Calculated properties

* Sr8Ti7GeO24 (R-3): r²SCAN heat of formation -3.33 eV atom⁻¹
* CaK2F4 (No. 227): r2SCAN+rVV10 heat of formation -3.39 eV atom⁻¹
* Al2Cu8La2H (No. 3), no spin: r²SCAN average volume per atom 15.2 A^3/atom
* HgBe15S16 (I-43m): r²SCAN average volume per atom 15.1 A^3/atom
* CaPd5 (P4/mmm), pH: 7: a Pourbaix diagram (r2SCAN, with tabulated energies of ions and oxides) Pourbaix decomposition energy at pH 7 and 0 V 0.54 eV atom⁻¹, proportion of atoms other than O and H forming aqueous or gaseous species at 0 V and pH 7 17 %, volume of oxygen-bearing solid decomposition products relative to the original volume at 0 V and pH 7 0.0
* GaSb with 5% GaAs, doped with 10^20.3 cm⁻³ Zn, grown at 500 °C with anion share 0.6 and 10^−1 bar of hydrogen, annealed at 400 °C: r2SCAN base-10 logarithm of the hole concentration per cm³ 20.30, acceptor depth 0.0112 eV, common logarithm of the solubility per cubic centimeter 20.64, solute supersaturation Δμ -0.243 eV
* Pb3O2I2 (C2/m), (201) surface: r2SCAN+rVV10 γ_surf 0.27 J/m2
* Sc2CCl2 (No. 166): HSE06 computed smallest direct gap 2.03 eV
* FeOCl-type zirconium nitride bromide(001) surface: HSE06, with the vacuum from r2SCAN+rVV10 ionization energy I from DFT-HSE06 7.11 eV, EA (HSE06, most stable surface) 4.22 eV
* WUO6(01-12) surface (No. 148): r2SCAN+rVV10 ionization potential (semilocal DFT) 8.95 eV, E_vac − E_CBM (semilocal DFT) 6.93 eV
* half-Heusler PdMgSb(100) surface: r²SCAN γ_surf 1.05 J/m2
* Sc2ThSrSi2 (No. 107): PBEsol ρ_calc 5.30 g/cm^3, density of states at the Fermi energy 1.21 per eV per atom